CuAuSb (P2$_1$3, #198) / PET-MAD-S 1.6 (machine-learned potential) / bulk modulus 100 GPa
VLiSe$_2$ (R3m, #160) / HSE06 / volume 16.5 Å³/atom
NbC (Immm) / PBEsol (remark: doubtful: the cell isn't fully relaxed) / density of states within about 0.4 eV of the Fermi level 0.361 states/eV per atom / shear modulus (Hill average) 210.3 GPa / Young's modulus (Hill average) 517.9 GPa / Poisson's ratio (Hill average) 0.232 / longitudinal speed of sound in a polycrystal 8.724 km/s / transverse speed of sound in a polycrystal 5.157 km/s [measured: NbC (Fm-3m): shear modulus 198 GPa (room-temperature experiment of Brown et al. 1966), Young's modulus 580 GPa; NbC (fcc, Fm-3m): Poisson's ratio 0.21]
HfSn$_2$S$_6$, 2D form, same cell size and shape as Sn$_2$PtS$_6$ / MACE-MPA-0 (machine-learned potential) / lowest optical phonon at the zone centre (negative if imaginary) 36.96 cm⁻¹
tetraphosphorus nonasulfide (P$_4$S$_9$) (P2$_1$/c, #14), ε = +2% along [100], all other strain components zero / HSE06+D3(BJ) (remark: doubtful) / electron effective mass 1.50 m_e
Ir3Al (I4/mcm), +1% biaxial strain in the (001) plane / r2SCAN / strain normal to the (001) plane -1.008 %
platinum (Pt) (R-3m, #166) / OFR2 / volume 15.2 Å³/atom [measured: Pt (Fm-3m): volume 15.08 Å³/atom (diffraction)]
Te (P3121), +2.4% uniaxial strain along [0001] / HSE06 / calculated band gap 0.72 eV [measured: unstrained Te (trigonal, P3121): band gap 0.32 eV (quoted from earlier literature)]
Sb2Se2Te (R-3m), +2% uniaxial strain along [0001], other dimensions held / rVV10 (remark: doubtful: the gap is so narrow that the bands may be inverted) / hole mass (harmonic mean over directions) 0.157 m_e
Ti2MnIr2PdAl2 (P-4m2), +0.8% biaxial strain in the (001) plane / PBEsol / volume 13.8 Å³/atom
KBrF$_2$ (R-3m, #166) / vdW-DF-cx (remark: without LO-TO splitting) / highest zone-center phonon 446 cm-1
Al$_4$BN$_4$Sb (R3m, #160) / MACE-MPA-0 (machine-learned potential) / elastic constant C44 1.09 GPa / Poisson's ratio (Hill average) 0.409
TiBa$_2$O$_3$F$_2$ (P4/nmm, #129) / vdW-DF-C09 (remark: doubtful: it includes the strain energy of another functional's geometry) / formation energy -3.72 eV/atom
MoCr$_4$Ta$_5$ (P4/mmm, #123) / PBEsol / volume 14.8 Å³/atom
calcite-type aluminium orthoborate / r2SCAN / volume 7.9 Å³/atom [measured: volume 7.91 Å³/atom (diffraction)]
SnZrS$_4$ (P-4m2, #115) / PBEsol (remark: doubtful) / electron effective mass 0.37 m_e
C$_3$H$_5$I$_5$NNb (Pna2$_1$, #33) / r2SCAN+rVV10 / calculated band gap 1.10 eV
Cu$_3$Co$_4$Fe (Pmmm, #47), (100) in-plane biaxial strain of +3% / LDA / magnetic moment 1.14 μB/atom
ZrW2O8 (P-3m1) / N12 / electron effective mass 0.84 m_e
In$_2$Zn$_2$S$_5$ (R3m, #160), (11-20) in-plane biaxial strain of -1.5% / r2SCAN+D3(BJ) / calculated band gap 0.51 eV [measured: unstrained In2Zn2S5 (IIIa, R3m): band gap 2.62 eV (300 K, direct, E perpendicular to c, reflection)]
NiCo$_5$Al$_2$ (I4/mmm, #139) / HSE06 / calculated band gap 0.00 eV
GaCuBeSe$_3$ (Cc, #9), (001) in-plane biaxial strain of -0.5% / HSE06 / longest distance from Be to its first shell of neighbours 2.275 Å / strain normal to the (001) plane 0.188 %
ZnSnMgSe$_3$ (P3m1, #156), same cell size and shape as CdSnZnSe$_3$ / WC / density of states within about 0.2 eV of the Fermi level 0.057 states/eV per atom
Cu$_2$AgRh (Pmm2, #25) / WC / volume 13.4 Å³/atom